When ordered CdS<sub>0.25</sub>Se<sub>0.25</sub>Te<sub>0.5</sub> (space group Pm) (+3% biaxial strain in the (001) plane) is calculated with PET-OMat-S (machine-learned potential), the volume is 33.0 Å³/atom.
We ran DFT (PBEsol) on PbHfO<sub>3</sub> (space group Amm2) (-1.2% biaxial strain in the (100) plane) and found that its hole mass (harmonic mean over directions) is 0.571 m_e, its energy relative to the unstrained cell is 4.363 meV/atom and its mean in-plane stress, positive in tension is -3.978 GPa.
When Heusler MnPd<sub>2</sub>Sb (space group Fm-3m) is calculated with DFT (PBEsol), the volume is 16.1 Å³/atom. In experiments on it, the volume is 16.48 Å³/atom (diffraction).
When Ba<sub>2</sub>NbSnO<sub>6</sub> (space group P4/mmm) is calculated with SevenNet-l3i5 (machine-learned potential), the lowest optical phonon at the zone centre (negative if imaginary) is 74.36 cm⁻¹.
When NbW3 (space group R-3m) is calculated with DFT (LDA), the density of states within about 0.4 eV of the Fermi level is 1.078 states/eV per atom.
We ran DFT (r2SCAN) on Cd<sub>3</sub>Zn<sub>3</sub>S<sub>5</sub>Se (space group Pmm2) (at 12 GPa) (remark: doubtful) and found that its density of states within about 0.4 eV of the Fermi level is 0.049 states/eV per atom.
We ran DFT (PBE) on LiBiZrTiO<sub>6</sub> (space group Cm) and found that its mean electron effective mass is 2.51 m_e.
When Pb2SbBr (space group P3m1) (-0.75% biaxial strain in the (0001) plane) is calculated with DFT (PBEsol), the calculated band gap is 0.38 eV.